{"formula": "Ga₂PbBr₆", "sg": "R3", "case": "neutral Br monovacancy (V_Br) (site 2 of 2), 36-atom host supercell", "xc": "r2SCAN+D3(BJ)", "average outward displacement of the defect's nearest neighbors [Å]": -0.430, "largest displacement of a host atom [Å]": 0.487}
{"formula": "La₂RhNi₃Si₄", "sg": "P-4m2", "case": "neutral O interstitial defect (Oᵢ), relative to the pure elements, supercell of 30 atoms", "xc": "PBEsol", "formation energy [eV]": -2.82}
{"formula": "SrCaNI", "sg": "P-6m2", "case": "S dopant on an I site (S_I) (next to 6 Ca), 1 out of 8", "xc": "r2SCANh", "theoretical widest gap in the density of states around E_F [eV]": 2.683, "theoretical E_gap (HOMO-LUMO) [eV]": 0.000, "total spin moment per cell [μ_B]": 1, "highest spin magnetic moment among all atomic sites [μ_B]": 0.238}
{"formula": "MnGaSi (101) surface", "sg": "I4/mmm", "case": "8.7-Å-thick slab", "xc": "PBEsol", "E_surf [J m⁻²]": 1.95}
{"formula": "CaTi₂O₄", "sg": "Cmcm", "case": "Sb dopant on a Ca site (Sb_Ca), 1 out of 6", "xc": "r2SCAN", "lattice parameter a [Å]": 3.096, "unit-cell edge length b [Å]": 9.707, "unit-cell edge length c [Å]": 10.09, "average distance from the dopant site to its 6 nearest neighbors [Å]": 2.375, "atomic volume change ΔΩ/Ω_0 [%]": 1.438}
{"formula": "MgZn₃S₄", "sg": "P-43m", "case": "Bi dopant on a S site (Bi_S), 1 out of 16", "xc": "LDA", "remark": "doubtful: it includes the strain energy of another functional's geometry", "ΔE_sub [eV]": 4.51}
{"formula": "HfCo₆Zn₅ (010) surface", "sg": "Cmmm", "case": "18.2-Å-thick slab", "xc": "BEEF-vdW", "electron work function [eV]": 4.83}
{"formula": "Ag₂NiGaF₈ (010) surface", "sg": "Cmmm", "case": "11.1-Å-thick slab", "xc": "r2SCAN", "net magnetic moment μ [μB/atom]": 0.08}
{"formula": "rock-salt ScN", "sg": "Fm-3m", "xc": "HISS", "theoretical widest gap in the density of states around E_F [eV]": 1.464, "theoretical E_gap (HOMO-LUMO) [eV]": 1.464, "experiment": "band gap 1.2 eV (rock salt, ARPES)"}
{"formula": "YCu₂Zn₃", "sg": "P6/mmm", "case": "Cd dopant on a Cu site (Cd_Cu), 1 out of 12", "xc": "r2SCAN", "lattice parameter a [Å]": 5.140, "unit-cell edge length c [Å]": 4.176, "average distance from the dopant site to its 6 nearest neighbors [Å]": 2.664, "atomic volume change ΔΩ/Ω_0 [%]": 1.849}
{"formula": "LaPd₂SbP", "sg": "P4/nmm", "xc": "PBEsol", "bulk modulus B [GPa]": 121}
{"formula": "GaAl₄PAs₄ (100) surface", "sg": "Imm2", "case": "4.0-Å-thick slab", "xc": "HSE06", "avg. NN distance r_NN [Å]": 2.355, "distance between the top and bottom atomic planes of the slab [Å]": 2.577, "minimum atomic pair distance r_min [Å]": 2.286}
{"formula": "Pt₃In (0001) surface", "sg": "P6₃/mmc", "case": "6.9-Å-thick slab", "xc": "r2SCAN", "remark": "doubtful", "electronic DOS in a window of about ±0.2 eV centered on the Fermi energy [states/eV per atom]": 1.003}
{"formula": "LaPtI", "sg": "P-3m1", "case": "sheet, 2 layers", "xc": "mBEEF", "ionization potential [eV]": 5.57}
{"formula": "WPd₁₂", "sg": "Im-3", "case": "neutral C interstitial defect (Cᵢ), 26-atom host supercell", "xc": "r2SCAN+SOC", "electronic DOS in a window of about ±0.4 eV centered on the Fermi energy [states/eV per atom]": 0.833}
{"formula": "CaPd3Si2", "sg": "Imm2", "case": "Ta substituting for Ca (site 2 of 2), 1 in 6", "xc": "HSE06", "ΔE_sub [eV]": 3.56}